| Compound | Space group | System | Method | Remark | Result | measured |
|---|---|---|---|---|---|---|
| paraelectric lithium niobate | - | -1.5% biaxial strain in the (11-20) plane | DFT (PBEsol) | - | strain normal to the (11-20) plane 0.930 % | - |
| ordered PbS0.25Se0.75 | #187 | - | r2SCAN meta-GGA | - | mean electronic relative permittivity 9.516; long-wavelength refractive index (mean over directions) 3.085 | - |
| Cd4SeSTe2 | #6 | +1.2% biaxial strain in the (001) plane | HSE06 hybrid DFT | - | theoretical smallest direct gap 0.595 eV | - |
| 2H-aluminum nitride | - | at 12 GPa | MEAM (force field) | - | volume 10.0 Å³ per atom | AlN (P63mc) at ambient pressure: volume = 10.43 Å³/atom (diffraction) |
| CuCoSe2 | P3m1 | - | DFT-LDA | not the ground state | magnetic moment 0.26 μB per atom | - |
| Bi2GaTlO6 | P-6m2 | - | DFT (PBEsol) | - | volume 14.8 Å³ per atom | - |
| MoSi2C3 | #156 | - | PET-MAD-S 1.6 (machine-learned potential) | - | volume 11.1 Å³ per atom | - |
| silver copper mercury iodide (AgCuHgI4) | #16 | +2.4% biaxial strain in the (100) plane | DFT (PBE) | - | longest distance from Cu to its first shell of neighbours 2.638 Å; strain normal to the (100) plane -2.877 % | - |